According to PET-OMat-S (machine-learned potential), cubic Ti2MoPt (space group Fm-3m, cubic) has an isotropic aggregate VP of 5.355 km/s, an aggregate shear-wave velocity VS of 2.811 km/s and a θD from the mean sound velocity of 375.0 K.
At the SevenNet-0 (machine-learned potential) level, cubic Cd3ZnTe4 (space group P-43m, cubic) shows an isotropic aggregate VP of 3.003 km/s, an aggregate shear-wave velocity VS of 1.390 km/s and a θD from the mean sound velocity of 143.1 K.
As measured, SrTiO3 (perovskite, Pm-3m) has a longitudinal speed of sound of 8.03 km/s (isotropic aggregate) and a transverse speed of sound of 4.77 km/s (isotropic aggregate). As measured, unstrained SrTiO3 (I4/mcm) has a Debye temperature of 495 K (single crystal, calorimetric, relaxation calorimetry). According to PET-MAD-S 1.6 (machine-learned potential), cubic strontium titanate (space group Pm-3m, cubic) (on the lattice of SrZrO3) has an isotropic aggregate VP of 6.369 km/s, an aggregate shear-wave velocity VS of 4.070 km/s and a θD from the mean sound velocity of 549.5 K.
According to GGA-PBE, orthorhombic NiTaO4 (space group Cmmm, orthorhombic) has an isotropic aggregate VP of 5.583 km/s, an aggregate shear-wave velocity VS of 3.135 km/s and a θD from the mean sound velocity of 467.3 K.
At the PET-MAD-S 1.6 (machine-learned potential) level, alpha-cesium lead iodide shows an isotropic aggregate VP of 2.312 km/s, an aggregate shear-wave velocity VS of 1.238 km/s and a θD from the mean sound velocity of 110.9 K.
At the GGA-PBEsol level, cubic ReSTe (space group F-43m, cubic) shows an isotropic aggregate VP of 3.962 km/s, an aggregate shear-wave velocity VS of 2.258 km/s and a θD from the mean sound velocity of 270.8 K.
At the r2SCAN meta-GGA level, wurtzite SiGe shows an isotropic aggregate VP of 6.606 km/s, an aggregate shear-wave velocity VS of 4.025 km/s and a θD from the mean sound velocity of 476.8 K.
According to GGA-PBEsol, orthorhombic B2Al3P2As3 (space group Imm2, orthorhombic) has an isotropic aggregate VP of 6.919 km/s, an aggregate shear-wave velocity VS of 3.962 km/s and a θD from the mean sound velocity of 500.0 K.
In the lab, unstrained GaSb (sphalerite, F-43m) shows a Debye temperature of 267 K (298 K). According to PET-OMAD-S (machine-learned potential), gallium antimonide (on the lattice of InSb) has an isotropic aggregate VP of 3.424 km/s, an aggregate shear-wave velocity VS of 2.262 km/s and a θD from the mean sound velocity of 226.2 K.
At the MACE-MPA-0 (machine-learned potential) level, Cs2PtH6 (space group Fm-3m) shows an isotropic aggregate VP of 2.579 km/s, an aggregate shear-wave velocity VS of 1.359 km/s and a θD from the mean sound velocity of 166.6 K.
In the lab, CdS (P63mc) shows a longitudinal speed of sound of 4.47 km/s and a Debye temperature of 219 K. In the lab, CdS (hexagonal, class 6mm, P63mc) shows a transverse speed of sound of 1800 m/s, or 1.8 km/s (piezoelectrically stiffened shear mode v4D). According to GGA-PBEsol, rock-salt cadmium sulfide (space group Fm-3m, cubic) has an isotropic aggregate VP of 4.712 km/s, an aggregate shear-wave velocity VS of 2.501 km/s and a θD from the mean sound velocity of 307.6 K.
At the MACE-MPA-0 (machine-learned potential) level, CsCl-type HfPt shows an isotropic aggregate VP of 3.575 km/s, an aggregate shear-wave velocity VS of 1.385 km/s and a θD from the mean sound velocity of 176.7 K.